Formula & Symmetry & Functional & Result & lab value \\
\hline
dimethylgermanium dimethoxide (430 °C) & - & B3LYP-D3(BJ) saddle energies with OrbMol vibrations in transition-state theory and a hole-coating simulation & log10 of the dose required to coat the hole (Pa·s) 5.29; log10(coated area/total area) for the slower surface -1.44 & - \\
monoclinic YGeCl$_{5}$ & No. 12 & DFT-HSE06 & computed smallest valence-to-conduction band separation at the same k-point 5.16 eV & - \\
monoclinic RaPdTl & No. 12 & DFT-r2SCAN & magnetic moment per atom 0.00 μB/atom & - \\
orthorhombic BeScAlO$_{4}$ & No. 62 & DFT-r2SCAN & average volume per atom 9.4 Å³/atom & - \\
AlOF & Pmn21 & DFT-r2SCAN & D$_{calc}$ 3.67 g/cm3; energy relative to the most stable decomposition products 89 meV/atom; E$_{coh}$ per atom 5.91 eV/atom & - \\
Y2IrSn & Fm-3m & r2SCAN+rVV10 & computed band gap E$_{g}$ 0.00 eV & - \\
cubic ZrAu$_{2}$Hg(111) slab & No. 225 & DFT-r2SCAN & surface energy per unit area 1.12 J m⁻² & - \\
tetragonal ScCoNiSi$_{2}$ & No. 129 & DFT-r2SCAN & E$_{form}$ -0.76 eV/atom & - \\
tetragonal MgPt$_{2}$Au & No. 129 & DFT-r2SCAN & E$_{form}$ -0.45 eV/atom & - \\
tetragonal La$_{3}$Rh$_{4}$Ge$_{4}$ & No. 139 & DFT-PBEsol & computed band gap E$_{g}$ 0.00 eV & - \\
cubic CaLuAu$_{2}$ & No. 225 & DFT-r2SCAN & E$_{form}$ -0.83 eV/atom & - \\
GeS & P1 & r2SCAN+D4 & average volume per atom 21.7 Å³/atom & GeS (Pnma): volume = 20.54 Å³/atom (diffraction) \\